Computed values

According to DFT-HSE06, Cu2GaScS4 [I-42m] has a computed energy band gap of 2.26 eV.
According to QSGW, rock-salt magnesium selenide (-2% biaxial strain in the (001) plane) has a computed energy band gap of 3.50 eV. As measured, unstrained MgSe (zinc blende, F-43m) has a band gap of 4.05 eV (300 K).
At the MS0 level, Mg2YIr2 [I4/mmm] shows a computed energy band gap of 0.00 eV.
At the DFT-r2SCAN level, Ga3In2P4Sb [Cm] shows a computed energy band gap of 0.91 eV.
According to DFT-PBEsol, Bi2ScYO8 [P2] has a computed energy band gap of 1.04 eV.
At the DFT-HSE06 level, SrCa3O4 [Pm-3m] shows a computed energy band gap of 5.02 eV.
At the DFT-HSE06 level, Ca2Si3O8 [C2/m] (on the lattice of Ca2Ge3O8) shows a computed energy band gap of 5.57 eV.
According to DFT-PBEsol, SrHgC2O6 [R-3] has a computed energy band gap of 2.03 eV.
According to HSE12, LiCsTeBr4Cl2 [C2] has a computed energy band gap of 3.61 eV.
At the DFT-HSE06 level, Cd2MgSeSTe [Cm] (+2% biaxial strain in the (001) plane) shows a computed energy band gap of 1.95 eV.
According to evGW0@r²SCAN, AgCs5Cl4 [I4/mmm] has a computed energy band gap of 3.62 eV.
According to DFT-r2SCAN, D03 triiron silicide (-2.4% uniaxial strain along [001]) has a computed energy band gap of 0.00 eV. As measured, unstrained Fe3Si (Fm-3m) has a band gap of 0 eV (metallic, no gap).
At the DFT-PBEsol level, In2AlP2Sb [P-3m1] shows a computed energy band gap of 0.00 eV.
According to r²SCAN+D3(BJ), Cd5S3Se2 [R3m] has a computed energy band gap of 1.13 eV.
According to DFT-HSE06, CdCu4Sc [F-43m] (-1.2% biaxial strain in the (110) plane) has a computed energy band gap of 0.00 eV.
At the HISS+SOC level, ZnV4C2Sb [P-6m2] shows a computed energy band gap of 0.00 eV.
At the DD-r²SCANH level, InNa3I2Cl4 [P-1] (+3% biaxial strain in the (001) plane, other dimensions held) shows a computed energy band gap of 4.66 eV.
According to HSE06+D3(BJ), Ti2SSe2Te [P3m1] has a computed energy band gap of 0.00 eV.
At the DFT-HSE06 level, WTaGe2Si2 [Cmmm] shows a computed energy band gap of 0.00 eV.
At the AM05 level, KAsS2 [P-3m1] shows a computed energy band gap of 0.75 eV.
At the HISS level, TiMoSiC3 [P3m1] shows a computed energy band gap of 0.00 eV.
At the DFT-HSE06 level, In5NP3As [Imm2] shows a computed energy band gap of 0.52 eV.
According to DFT-HSE06, InY2SbO7 [Ama2] has a computed energy band gap of 4.39 eV. Experimentally, InY2SbO7 (pyrochlore, Fd-3m) has an optical gap of 2.62 eV.
According to HISS, Ag2BaSiS3Se [P1] (remark: doubtful) has a computed energy band gap of 2.36 eV.
According to DFT-PBEsol, V3ZrC4 [Pm-3m] (on the lattice of TaV3C4) has a computed energy band gap of 0.00 eV.
According to DFT-HSE06, ZnTeO4 [P2/c] (at 12 GPa) (remark: doubtful: two programs disagree under PBEsol) has a computed energy band gap of 3.17 eV.
According to DFT-HSE06, Zn2HgCdSe4 [P-42m] (on the lattice of CdHgZn2S4) has a computed energy band gap of 1.69 eV.
According to revM11, ZnRbCsSe [F-43m] (on the lattice of CsRbZnTe) has a computed energy band gap of 6.64 eV.
According to DFT-PBEsol, TiNbSnC [P63mc] has a computed energy band gap of 0.00 eV.
At the mBJ level, strontium disulfide [C2/c] shows a computed energy band gap of 2.27 eV. Experiment gives SrS2 (C2/c) a band gap of 2.47 eV (nanostructure, diffuse reflectance).
According to DFT-HSE06, Zn2CuBa [R3m] has a computed energy band gap of 0.00 eV.
At the DFT-HSE06 level, Nb2Ni [P63/mmc] shows a computed energy band gap of 0.00 eV.